| Compound | Space group | System | Method | Result | expt. |
|---|---|---|---|---|---|
| Mn2O3 | C2/c | - | r²SCAN+U | cell volume per atom 10 Å³/atom | Mn2O3 (Ia-3): volume = 10.44 Å³/atom (diffraction) |
| LaLi6As3 | R-3m | - | r²SCAN | cell volume per atom 17 Å³/atom | - |
| PdTe4 | P2/m | - | r²SCAN+rVV10 | total magnetic moment per atom 0.0 μB/atom | - |
| In2N | P3m1 | - | r²SCAN | density 6.90 g/cm^3; cohesive energy E_c 3.21 eV atom⁻¹; total density of states (TDOS) at E_F 0.23 per eV per atom | - |
| WN2 | P-6m2 | - | r²SCAN | density 12.32 g/cm^3; signed distance to the hull of all other phases (positive above) 108 meV per atom; cohesive energy E_c 6.21 eV atom⁻¹ | WN2 (hexagonal): density = 7700 kg/m³, or 7.7 g/cm³ |
| ThMnN3 | Pm-3m | double counting: following, bands: pbesol, kelvin: 600 | PBEsol+DMFT at 600 K | share of the density of states projected onto magnetic ions at the poorer gap edge in dynamical mean-field theory (0 if there is no gap or a wide band sets it) 0.00 % | - |
| InO | I4/mmm | - | r²SCAN+rVV10 | formation energy -1.6 eV atom⁻¹ | - |
| LiNiO2 | C2/c | - | r²SCAN+U | cell volume per atom 8 Å³/atom | - |